First-principles data

* La2Zn3Ge6 (space group Cmcm): r²SCAN atomic volume 20.4 Å³ per atom [lab value: volume 20.20 Å³/atom (293 K, diffraction)]